Calculations on the tetragonal CaMgGa₃(100) surface (space group I4̄m2, no. 119) (4.2 Å thick film) with HSE06 yield a density of states within about 0.2 eV of the Fermi level of 0.335 states/eV per atom.
With PBEsol, we obtain for CdBeZnHgTe4 (space group I-4) a transverse speed of sound in a polycrystal of 1.816 km/s and an elastic Debye temperature of 196.4 K.
With rVV10, we obtain for a neutral vacant bismuth site (Va(Bi)) in rhombohedral MgBi₂Te₄ (space group R3̄m, no. 166) (cell size N_atoms = 28) (remark: doubtful: the moment doesn't fit the electron count, so bands are partly filled on this k-mesh) a net spin moment of the cell of 1.231 μB and a largest spin moment on one atom of 0.203 μB.
Calculations on a substitutional tin impurity at the indium site (Sn(In)) (site 1 of 4) in monoclinic In₄Al₃As₆Sb (space group Cm, no. 8) (substituted fraction x = 1/12) with optB88-vdW (remark: doubtful: it includes the strain energy of another functional's geometry) yield a substitution energy of 0.94 eV.
Calculations on Hf2CN4 (space group P-3m1) with SG4 yield a computed widest gap near the Fermi level of 2.459 eV and a computed gap between filled and empty levels of 2.459 eV.
Calculations on Y substituting for Ti (site 3 of 3) in Ba2Ti6O13 (space group C2/m) (1 in 12) with HSE06 yield a density of states within about 0.4 eV of the Fermi level of 0.092 states/eV per atom.
With r2SCAN, we obtain for a substitutional indium impurity at the silicon site (In(Si)) in rhombohedral SrNiSi₂ (space group R3̄m, no. 166) (substituted fraction x = 1/16) a substitution energy of 1.00 eV.
Calculations on a neutral vacant cobalt site (Va(Co)) (site 1 of 2) in rhombohedral SrCo₄O₈ (space group R3̄m, no. 166) (cell size N_atoms = 26) with PBEsol yield a density of states within about 0.4 eV of the Fermi level of 0.706 states/eV per atom, a spin polarisation near the Fermi level of -55.22 %, a net spin moment of the cell of 6.999 μB and a largest spin moment on one atom of 0.922 μB.
Calculations on the rhombohedral KIrSe₂(112̄0) surface (space group R3̄m, no. 166) (7.7 Å thick film) with PBEsol yield a computed smallest direct gap of 0.372 eV.
With rev-vdW-DF2, we obtain for Na4In3RhSe8 (space group R-3m) (remark: doubtful: it includes the strain energy of another functional's geometry) an energy of mixing from NaRhSe2 and NaInSe2 in the R-3m structure of 9.089 meV/atom.
Calculations on the rhombohedral BaPdAg₂Ga₄(101̄0) surface (space group R3̄m, no. 166) (6.3 Å thick film) with r2SCAN yield a mean distance to the nearest neighbour of 2.690 Å, a distance between the film's outermost nuclei of 6.331 Å and a shortest distance between two atoms of 2.452 Å.
With PET-OMat-S (machine-learned potential), we obtain for a substitutional selenium impurity at the sulfur site (Se(S)) (next to 2 Cr, 1 Ga and 1 Ti) in orthorhombic Ti₂Cr₂GaS₈ (space group Imm2, no. 44) (substituted fraction x = 1/16) a substitution energy of 0.31 eV.
Calculations on a 2D slab of monoclinic GaSe (space group C2/m, no. 12) (1L) with PBEsol+D3(BJ) yield an ionization energy of 5.46 eV. Experiment gives GaSe (P-6m2) an ionisation energy of 5.4 eV (ultraviolet photoemission in ultrahigh vacuum).
With BEEF-vdW, we obtain for a substitutional potassium impurity at the strontium site (K(Sr)) (12-fold site) in monoclinic Sr₆ZnIn (space group C2/m, no. 12) (substituted fraction x = 1/24) (remark: doubtful: it includes the strain energy of another functional's geometry) a substitution energy of 0.41 eV.
Calculations on monoclinic Sr₆SeTe₅ (space group C2/m, no. 12) with HSE06 yield a computed smallest direct gap of 3.097 eV.
Calculations on tetragonal V₃Te₂ (space group I4/mmm, no. 139) with rVV10 yield a bulk modulus of 59 GPa.